First-principles data

formula; space group; theory; result; experiment
AgZn(SO4)2; C2/m; PBEsol+U; "electronic dielectric constant 6.21; ionic part of the relative permittivity 5.62; refractive index 2.49; birefringence Δn 0.955; electronic zero-frequency reflectivity R(0) 0.183; electronic part of the polarisability (αel) 22.6 Å³ per formula unit"; -
Tutton salt Rb2Co(SO4)2·6H2O; -; r2SCAN+U and HSE06; "electronic dielectric constant 2.20; ionic part of the relative permittivity 2.83; refractive index 1.48; birefringence Δn 0.018; electronic zero-frequency reflectivity R(0) 0.038; electronic part of the polarisability (αel) 23.3 Å³ per formula unit"; refractive index = 1.5014 (at 589 nm, greatest principal value, 298 K), size of the birefringence = 0.0155 (monoclinic Tutton's salt, single crystal, at 589 nm)
Sc6SeO12; R-3; HSE06; "electronic dielectric constant 4.14; refractive index 2.03; birefringence Δn 0.040; electronic zero-frequency reflectivity R(0) 0.116; electronic part of the polarisability (αel) 25.4 Å³ per formula unit"; -
Cd2TeSe; R3m; HSE06; "electronic dielectric constant 6.67; refractive index 2.58; birefringence Δn 0.003; electronic zero-frequency reflectivity R(0) 0.195; electronic part of the polarisability (αel) 19.6 Å³ per formula unit"; -
stranskiite (CuZn2(AsO4)2); -; r2SCAN and HSE06; "electronic dielectric constant 3.33; ionic part of the relative permittivity 4.79; refractive index 1.82; birefringence Δn 0.104; electronic zero-frequency reflectivity R(0) 0.085; electronic part of the polarisability (αel) 16.2 Å³ per formula unit"; refractive index = 1.795 (at 589 nm, least principal value)
Ga2SnO4; Ama2; HSE06; "electronic dielectric constant 3.74; refractive index 1.93; birefringence Δn 0.078; electronic zero-frequency reflectivity R(0) 0.101; electronic part of the polarisability (αel) 11.9 Å³ per formula unit"; -
VWO4; I41md; HSE06; "electronic dielectric constant 6.03; refractive index 2.46; birefringence Δn 0.079; electronic zero-frequency reflectivity R(0) 0.177; electronic part of the polarisability (αel) 9.80 Å³ per formula unit"; -
Hf3TiO8; P-1; r²SCAN; "electronic dielectric constant 5.04; ionic part of the relative permittivity 18.4; refractive index 2.25; birefringence Δn 0.107; electronic zero-frequency reflectivity R(0) 0.147; electronic part of the polarisability (αel) 18.3 Å³ per formula unit"; -